Calculated properties

compound	space group	system	observed	method	result
cubic TiCaO3	-	-	TiCaO3 (orthorhombic perovskite, Pnma): smallest direct gap = 3.5 eV (Gamma-Gamma, approximate)	DFT-PBEsol	calculated smallest direct gap 2.308 eV
D0a Ni3Ta	-	-1.2% strain applied along the [001] axis	unstrained Ni3Ta (Pmmn): volume = 12.34 Å³/atom (diffraction)	DFT-PBEsol	volume 12 Å³/atom
nitratine (NaNO3)	-	under biaxial strain of +1.5% in the (11-20) plane	-	DFT-PBE	strain normal to the (11-20) plane -0.931 %
tetragonal InMn2LiTe4	I-42m	-	-	MACE-MPA-0 (machine-learned potential)	volume 33 Å³/atom
tetragonal NbYO4	P-4m2	-	NbYO4 (C2/c): volume = 12.36 Å³/atom (diffraction)	DFT (r2SCAN)	volume 11 Å³/atom
1T-FeCl2	P-3m1	under biaxial strain of -1% in the (0001) plane	-	rev-vdW-DF2	strain normal to the (0001) plane 0.709 %
CdMn3O7	R-3	-	-	PBE+U	net moment 0.8 μB/atom
monoclinic ZnPdBaAs2	C2/m	-	-	DFT (r2SCAN)	density of states within about 0.2 eV of the Fermi level 0.438 states/eV per atom